Task: estimate the DFT-r2SCAN result for orthorhombic La5NiZn2 (space group Pbam, no. 55).
Answer: ε″ (interband, 3 eV) 10 and ε″ (interband, 5 eV) 4.9

Q: What does DFT-r2SCAN give for orthorhombic YbPt (space group Pnma, no. 62)?
A: The volume per atom is 21.7 A^3/atom.
Experiment gives YbPt (Pnma) a volume of 20.63 Å³/atom (diffraction).

Task: estimate the r²SCAN+rVV10 result for monoclinic C10H11F3O2S (space group P21, no. 4).
Answer: minimum H–O interatomic distance 0.98 Å, minimum C–H interatomic distance 1.08 Å, minimum C–F interatomic distance 1.34 Å, C–C nearest-neighbor distance 1.39 Å and minimum O–S interatomic distance 1.51 Å

Q: What does DFT-r2SCAN give for tetragonal Pt6InSn (space group P4/mmm, no. 123)?
A: The N(EF) with SOC is 0.45 per eV per atom.